{"compound": "monoclinic Zn6STe5", "space_group": "Cm, #8", "method": "GGA-PBE", "cell volume per atom [Å3/atom]": 28}
{"compound": "ZrCo3B4", "space_group": "P63/m", "method": "GGA-PBE", "cell volume per atom [Å3/atom]": 9}
{"compound": "monoclinic CsRbGe2I6", "space_group": "Pm, #6", "method": "LDA", "cell volume per atom [Å3/atom]": 38}
{"compound": "CsCl-type LaHg", "space_group": "Pm-3m", "method": "MACE-MPA-0 (machine-learned potential)", "cell volume per atom [Å3/atom]": 30, "observed": "volume 28.25 Å³/atom (diffraction)"}
{"compound": "wurtzite aluminium phosphide", "system": "under an applied pressure of 8 GPa", "method": "GFN1-xTB (tight binding)", "cell volume per atom [Å3/atom]": 20}
{"compound": "cubic LiRhNiBi", "space_group": "F-43m, #216", "method": "GGA-PBEsol", "cell volume per atom [Å3/atom]": 15}
{"compound": "orthorhombic MgCdSSe", "space_group": "Pmm2, #25", "method": "GGA-PBEsol", "cell volume per atom [Å3/atom]": 25}
{"compound": "Sr2TlAsI2", "space_group": "P-6m2", "system": "+2.25% biaxial strain in the (0001) plane", "method": "r²SCAN", "cell volume per atom [Å3/atom]": 40}